Calculated properties

formula; space group; system; functional; result; observed
Mn2Hg15O3; C2/m; -; DFT-r2SCAN; "maximum on-site magnetic moment 3.43 Bohr magnetons; net magnetization 0.00 T; modulus of the electron spin polarization P(EF) 0.0 %; min(E_non-FM) − EFM -25 meV per magnetic atom"; -
ScNi; Pm-3m; -; DFT-PBE; bulk modulus B0 109 GPa; -
Li4UO5; I4/m; no spin; DFT-r2SCAN; "modulus of elasticity in shear 55 GPa; Young's modulus of elasticity 137 GPa"; -
Li2PdF6; C2/m; -; r2SCAN+rVV10; average volume per atom 11.0 Å³ per atom; Li2PdF6 (P21/c): volume = 10.73 Å³/atom (diffraction)
BaMgHgAs2; Pnma; -; DFT-HSE06; computed Eg^dir 1.02 eV; -
hexagonal HfRuP; -; -; DFT-PBE; "density ρ 11.38 g/cm3; signed distance to the hull of all other phases (positive above) 14 meV/atom; cohesive energy 6.61 eV atom⁻¹; N(EF) 0.71 per eV per atom"; -
LaNi3Rh2; P6/mmm; -; DFT-r2SCAN; enthalpy of formation -0.26 eV atom⁻¹; -
NiMnO2; R-3m; -; r2SCAN+rVV10; "maximum on-site magnetic moment 4.08 Bohr magnetons; net magnetization 0.00 T; min(E_non-FM) − EFM -159 meV per magnetic atom"; -
BPO4; P2/c; -; DFT-r2SCAN; enthalpy of formation -2.45 eV atom⁻¹; -
AgAuF9; P1; -; DFT-PBE; computed energy band gap 0.56 eV; -
TiCr2; P6/mmm; -; DFT-r2SCAN; average volume per atom 15.6 Å³ per atom; TiCr2 (P63/mmc): volume = 14.05 Å³/atom (diffraction)
La3CO2I3; P-1; -; DFT-r2SCAN; net spin moment 0.00 μB/atom; -
CsScSe2; P6_3/mmc; -; r2SCANh; enthalpy of formation -1.88 eV atom⁻¹; -
RbZr2N3; I4/mmm; -; DFT-PBE; computed energy band gap 1.05 eV; -
Al(OH)3; R3c; -; DFT-r2SCAN; computed Eg^dir 6.35 eV; -
beta-zirconium monosilicide; -; compare: elements; RPBE; "V_RPBE 18.00 Å³ per atom; RPBE formation energy -0.915 eV atom⁻¹"; "volume = 17.49 Å³/atom (diffraction); ZrSi (phase not stated): formation enthalpy = -154.81 kJ/mol (298 K)"